r²SCAN run on trinickel silicide in P6_3/mmc finished: shear modulus of elasticity = 79 GPa, elastic modulus = 213 GPa; vs experiment: Ni3Si (Pm-3m): Young's modulus = 139.3 GPa
r²SCAN run on KSc4Zr3N8 in R-3m finished: shear modulus of elasticity = 120 GPa, elastic modulus = 295 GPa
GGA-PBEsol run on PdSi9 in R-3m finished: average volume per atom = 19.5 Å³ per atom
r²SCAN run on MgZnSi2P4 (100) in I-4 finished: surface energy per unit area = 1.07 J/m2
r²SCAN run on Pd5AuSn2 (112) in P4/mmm finished: E_ads(H) from r2SCAN = -0.55 eV, E_ads(S) from r2SCAN = -0.94 eV, r2SCAN-calculated ΔΔE_ads(H − S) = 0.39 eV
r²SCAN run on Pt4Ga3Ge4 in R3m finished: average volume per atom = 17.4 Å³ per atom
HSE run on YAs in F-43m finished: average volume per atom = 33.6 Å³ per atom; vs experiment: YAs (Fm-3m): volume = 24.21 Å³/atom (diffraction)
r²SCAN run on K5Hf12N18 in P2/m, (001) surface finished: surface energy per unit area = 0.72 J/m2
r²SCAN run on Ti2RuSi in Fm-3m finished: crystal density = 6.41 g/cm3, energy above the lowest-energy combination of other phases = 362 meV/atom, cohesive energy = 5.57 eV per atom, DOS(EF) = 1.21 per eV per atom
r²SCAN run on Pt2Nb14N13 in R3m finished: net magnetization = 0.00 μ_B/atom
r²SCAN run on Tc5CoIr2 in Amm2 finished: bulk modulus = 320 GPa
r2SCAN+D4 run on B3C26N3 in R3m finished: calculated energy band gap = 0.47 eV